NbWO5 (Amm2) was studied in CHGNet 0.3.0 (machine-learned potential), where its cell volume per atom equals 14.3 Å^3/atom.

As2GaN3 (Pm) was studied in GGA-PBEsol, where its N(E) within ~0.4 eV of EF equals 0.126 states/eV per atom.

NaCl-type tin antimonide (ε_[001] = +0.5%, uniaxial) was studied in GGA-PBEsol, where its N(E) within ~0.2 eV of EF equals 0.450 states/eV per atom, its Fermi-surface average of vF equals 13.53 10⁵ m/s, its ΔE vs. the undeformed cell equals 0.321 meV per atom and its uniaxial stress σ (positive in tension) equals 0.700 GPa.

Mn3Ge (Pm-3m) was studied in GGA-PBEsol, where its enthalpy of formation equals -0.06 eV per atom.

Al3InN4 (Pm-3m) was studied in PET-MAD-S 1.6 (machine-learned potential), where its cell volume per atom equals 9.5 Å^3/atom.

Within PBE+D3(BJ), ReSSe (P6₃mc, No. 186) is found to have a DOS at EF of 0.760 states/eV per atom, a Voigt–Reuss–Hill shear modulus of 33.71 GPa, a VRH-averaged elastic modulus E of 84.13 GPa, a stiffness matrix element C11 of 143.6 GPa, a stiffness matrix element C12 of 10.21 GPa and a stiffness matrix element C13 of 36.59 GPa.

Within PET-MAD-S 1.6 (machine-learned potential), HgInPt (P3m1, No. 156) (P3m1 ordered phase, 67% dissimilar pairs) is found to have an enthalpy of formation of -0.30 eV per atom.

tetragonal perovskite barium titanate (biaxial ε∥ = +2%, (110) plane) was studied in rigid-ion Morse (force field) (remark: doubtful), where its frequency of the lowest Γ-point optical mode (negative values denote imaginary frequencies) equals 174.1 cm-1.

CdHgSeTe (I4̄m2, No. 119) was studied in Stillinger-Weber (force field), where its B0 equals 47 GPa.

MoSeTe (P63mc) (-1% biaxial strain in the (0001) plane) was studied in PBE+D3(BJ) (remark: without LO-TO splitting), where its highest optical phonon frequency at Γ equals 324 cm-1.

When unstrained Li2O (Fm-3m) is measured, the volume is 8.22 Å³/atom (diffraction). Within rigid-ion Morse (force field), antifluorite lithium oxide (biaxial ε∥ = +2.4%, (110) plane) is found to have a cell volume per atom of 8.5 Å^3/atom.

Within MACE-MPA-0+D3(BJ) (machine-learned potential), SSeZr (P3m1, No. 156) is found to have a frequency of the lowest Γ-point optical mode (negative values denote imaginary frequencies) of 130.3 cm-1.

Within SCAN, Fe₆GaSn (P6̄m2, No. 187) (non-spin-polarized) (remark: doubtful: it includes the strain energy of another functional's geometry) is found to have an energy relative to the ferromagnetically initialized state of 884.1 meV per Fe atom.

Within GFN1-xTB (tight binding), Ge₃Si (P6̄m2, No. 187) (ε_[0001] = -1%, uniaxial) is found to have a ΔE vs. the undeformed cell of 0.887 meV per atom and a uniaxial stress σ (positive in tension) of -1.199 GPa.

BiNi₃Si₅ (P3m1, No. 156) was studied in DFT-LDA, where its cell volume per atom equals 14.7 Å^3/atom.

trigonal Te (P3121) was studied in r2SCAN+D3(BJ)-ATM, where its frequency of the lowest Γ-point optical mode (negative values denote imaginary frequencies) equals 86.79 cm-1.

Within DFT-LDA, Ca2TiRuO6 (P4/mmm) is found to have an enthalpy of formation of -2.79 eV per atom.

As measured, PtS (P42/mmc) has an optical gap of 0.8 eV (300 K, direct). Within GW (G0W0@PBE), cooperite (platinum(II) sulfide) is found to have a calculated energy band gap of 1.25 eV.

BCuGaTe₄ (I4̄, No. 82) was studied in MACE-MPA-0 (machine-learned potential), where its enthalpy of formation equals -0.05 eV per atom.

Within r2SCAN+rVV10, As₃Cd₂I₃Si₂ (Cm, No. 8) (remark: doubtful) is found to have a N(E) within ~0.2 eV of EF of 0.161 states/eV per atom.

Within PBE+U, Mn3ZnCr8O16 (C222) is found to have an enthalpy of formation of -2.31 eV per atom.

Pt₂SnZn (F4̄3m, No. 216) (at 16 GPa) was studied in GGA-PBE, where its N(E) within ~0.2 eV of EF equals 0.455 states/eV per atom and its Fermi-surface average of vF equals 7.422 10⁵ m/s.

Within PET-OMat-S (machine-learned potential), Al₄As₃InSb₂ (R3m, No. 160) is found to have a Voigt–Reuss–Hill shear modulus of 30.40 GPa, a VRH-averaged elastic modulus E of 76.87 GPa, a stiffness matrix element C11 of 99.20 GPa, a stiffness matrix element C12 of 34.54 GPa, a stiffness matrix element C13 of 28.06 GPa and a stiffness matrix element C33 of 109.6 GPa.

C₄Hf₂MoTi (C2/m, No. 12) (ε_[010] = -1.5%, uniaxial) was studied in r²SCAN, where its a-axis length equals 10.56 Å, its b-axis lattice constant equals 3.122 Å, its c-axis lattice parameter equals 5.506 Å, its volumetric mass density equals 10.20 g/cm^3, its nearest-neighbor distance averaged over all atoms equals 2.209 Å and its shortest center-to-vertex distance in the Ti coordination polyhedron equals 2.190 Å.